ZrNiGe2Si2 (F222) by PBEsol → volume 15.3 Å³/atom
hcp Hf (P63/mmc) by PBEsol → volume 21.6 Å³/atom; vs expt.: volume 22.38 Å³/atom (diffraction)
rock-salt barium telluride (Fm-3m, cubic) by LDA → volume 41.1 Å³/atom; vs expt.: volume 42.62 Å³/atom (diffraction)
W2Mo2S7Te (P3m1), +2.25% biaxial strain in the (0001) plane by PET-OMAD-S+D3(BJ) (machine-learned potential) → volume 17.7 Å³/atom
Ca2 O6 Ti1 Zr1 (P4/mmm, tetragonal) by PBEsol → volume 12.5 Å³/atom
Mo1 Se3 Te1 W1 (P3m1, trigonal) by rev-vdW-DF2 → volume 21.7 Å³/atom
CuGaF4 (R-3m) by PBE → volume 11.6 Å³/atom
Ge1 N8 Si2 Sn3 (C2, monoclinic) by PBE → volume 12.7 Å³/atom
Hf4 Si5 Ti1 (Immm, orthorhombic) by PBEsol → volume 18.2 Å³/atom
HfTiO4 (P-4m2) by r²SCAN+SOC → volume 10.5 Å³/atom
Cd3 Se4 Zn1 (Cm, monoclinic) by PBEsol → volume 26.7 Å³/atom
2H-niobium disulfide (P63/mmc, hexagonal), under an applied pressure of 2 GPa by PBE+D3(BJ) → volume 18.1 Å³/atom
O6 Si2 Ti1 (C222, orthorhombic) by PBE → volume 16.0 Å³/atom
Cd2 Se1 Te1 (R3m, rhombohedral) by PBE → volume 33.5 Å³/atom
Cu2 In1 Sb1 (P-6m2, hexagonal) by SevenNet-0 (machine-learned potential) → volume 19.3 Å³/atom
Hf1 O8 Ti1 Zr2 (Cmmm, orthorhombic), ε_biax = -2% in the (001) plane by PET-MAD-S 1.6 (machine-learned potential) → volume 11.8 Å³/atom